DFT results

We ran HSE06 on Li2ZrO3 (lithium metazirconate) (No. 12) and found that its calculated minimum vertical gap between the valence and conduction bands is 5.85 eV. Experimentally, Li2ZrO3 (C2/c) has a smallest direct gap of 5.5 eV (powder, UV-vis diffuse reflectance). When Sc3AsTe(10-1) (No. 11) is calculated with r2SCAN+rVV10, the work function φ is 3.3 eV. We ran Boltzmann equation in r2SCAN, with Cu's mass set to 107.9 on CuGaSeS (No. 24) (temperature: 300, mass of: Cu, mass: 107.9) and found that its directionally averaged κL at 300 K from the r2SCAN phonon BTE with one element's mass altered is 4.62 W/(m·K), its lattice thermal conductivity along the most conductive direction at 300 K (BTE, r2SCAN, atomic mass of one element changed) is 4.72 W/(m·K), its smallest principal component of the lattice thermal conductivity tensor at 300 K from the Boltzmann transport equation with r²SCAN and a modified mass for one element is 4.51 W/(m·K), its κ_lat anisotropy ratio (max/min) at 300 K from the r2SCAN phonon BTE with mass substitution on a single element is 1.05, its r2SCAN BTE isotope-pure κph at T = 300 K, averaged over directions, with one element assigned a different mass is 4.65 W/(m·K) and its average phonon linewidth-to-frequency ratio at 300 K from the r2SCAN Boltzmann transport equation with the mass of one element modified is 2.38 %. We ran r2SCAN, of the electrons alone, at long wavelengths on lanthanum indium telluride (La3InTe6) (No. 36) and found that its optical anisotropy Δn is 0.110 and its RI is 2.916. We ran r2SCAN+U on aluminum chromium chloride (AlCrCl6) (No. 5) and found that its K0 is 16 GPa. We ran vdW-DF3-opt2 on MgSb2Te4 (R-3m) and found that its formation energy is -0.3 eV atom⁻¹. When Pb2OF2 (No. 137) (gap: HSE06) is calculated with the Bethe-Salpeter equation (on r2SCAN's bands, from HSE06's gap), the excitation energy of the lowest bright exciton (using the HSE06 band gap) is 3.64 eV. When Mg3SeS2 (No. 9) is calculated with HSE06, the calculated energy band gap is 4.1 eV. When mercury cadmium zinc sulfide (Hg2CdZnS4) (No. 82) (temperature: 600, bands: hse06, carriers: electrons, doping: 19) is calculated with strained cells' stresses (r2SCAN+rVV10), the longitudinal elastic constant supplied to AMSET is 91 GPa. We ran r²SCAN on nickel silicide (Ni4Si) (No. 87) and found that its lowest principal value of ρe-ph at 300 K from r2SCAN with any correction for spin-orbit interaction is 9.86 μΩ cm. We ran r²SCAN on intermetallic HfZrIr2 (No. 38) and found that its formation energy is -1.0 eV atom⁻¹. We ran r²SCAN on intermetallic Li2Pr2Cu15 (No. 166) and found that its energy width of the hyperbolic regime is 0.00 eV, its metric chroma (C*) is 6, its lightness index L* is 83.1, its color coordinate a* is 1, its b* is 6 and its lowest principal plasma energy is 3.04 eV. When CaScAlSiO6 (No. 14) is calculated with DD-r2SCANH, the DD-r²SCANH Eg(min. direct) − Eg(fundamental) is 0.00 eV. When lutetium molybdenum oxide (Lu2MoO6) (No. 15) is calculated with HSEsol, the volume is 12 Å³ per atom. We ran r²SCAN on Li9BaZn3 (C2/m) and found that its formation energy is -0.1 eV atom⁻¹. We ran vdW-DF-cx on copper ruthenium oxide (CuRuO4) (No. 30) and found that its ρ_calc is 6.28 g cm⁻³, its decomposition energy ΔEd (compound minus competing phases) is 26 meV atom⁻¹ and its DOS at the Fermi level is 0.41 per eV per atom. We ran AMSET without the carriers' screening of phonons (r2SCAN's bands fitted to HSE06's, with spin-orbit coupling) on bismuth gallium selenide (BiGaSe3) (No. 11) and found that its relative contribution of polar optical phonons to electron scattering in the pure crystal at 600 K is 88 %, its thermoelectric power factor (PF) anisotropy ratio, best/worst axis, with electron doping optimised for the best axis (AMSET, T = 600 K) is 14.2, its n-type PF_max at 600 K (AMSET, best axis) is 9.9 μW/(cm K²), its electrical conductivity at an electron concentration of 10¹⁹ cm⁻³ and 600 K (AMSET) is 21 S/cm and its AMSET carrier mobility at an n-type doping level of 10¹⁹ cm⁻³ and T = 600 K is 13 cm2/V·s. When barium samarium oxide (BaSm2O4) (No. 62) is calculated with r2SCANh, the ρ_calc is 7.22 g cm⁻³ and the decomposition energy ΔEd (compound minus competing phases) is -27 meV atom⁻¹. We ran Boltzmann equation in r2SCAN on rock-salt calcia and found that its wave-like tunneling fraction of the lattice thermal conductivity at 300 K from the Boltzmann transport equation with r2SCAN is 0.53 %, its max/min LTC anisotropy at 300 K (DFT-r2SCAN + BTE) is 1.00, its minimum over directions of the r2SCAN lattice thermal conductivity (LTC) at 300 K is 28.2 W/(m·K), its r2SCAN Boltzmann-equation mean phonon linewidth relative to frequency at 300 K is 1.51 % and its average lattice thermal conductivity at 300 K from the Boltzmann transport equation with r2SCAN is 28.25 W/(m·K). As measured, it has a thermal conductivity of 14 W/(m K) (ceramic, pore-free). We ran G0W0 from r2SCAN (with r2SCAN's spin-orbit coupling added) on silver beryllium tin sulfide (Ag2BeSnS4) (No. 121) and found that its calculated minimum direct band gap (G0W0+SOC) is 1.60 eV and its calculated Eg,dir − Eg (G0W0+SOC) is 0.00 eV. When intermetallic MnFeCo6 (No. 123) is calculated with r²SCAN, the volume is 11 Å³ per atom. We ran r2SCAN+rVV10 on BaIn2O4 (Pnma) and found that its static dielectric constant ε0 is 14. We ran r²SCAN on wurtzite-derived cadmium germanium nitride and found that its LTC in the direction of easiest heat flow at 300 K from the phonon Boltzmann equation at the r2SCAN level is 27.40 W/(m·K). We ran r2SCAN+U+rVV10 with independent particles and r2SCAN+U+rVV10's gap, where absorption reaches 1 per μm on rubidium molybdenum bromide (RbMo3Br7) (No. 9) and found that its photon energy at α = 1 × 10⁴ cm⁻¹ is 2.89 eV.